Crystal  Symmetry  Case  Theory  Result  expt.
MnP-type PtGe  Pnma  -3.6% biaxial strain in the (001) plane  PBEsol  volume per atom 16 Å³ per atom  unstrained PtGe (Pnma): volume = 16.08 Å³/atom (diffraction)
L10 NiFe  P4/mmm  (001) in-plane biaxial strain of +1%  PBE  lattice constant a 2.540 Å; length of lattice vector c 3.541 Å; crystallographic density D_x 8.328 g cm⁻³; average nearest-neighbor distance ⟨d_NN⟩ 2.522 Å; shortest bond length from Ni to its first coordination sphere 2.522 Å; maximum distance from Ni to its first-shell neighbors 2.540 Å  unstrained NiFe (tetrataenite, P4/mmm): density = 8.28 g/cm³; unstrained NiFe (tetrataenite, tetraauricupride type, P4/mmm): a = 2.533, c = 3.582 Å (primitive tetragonal cell, Z=1)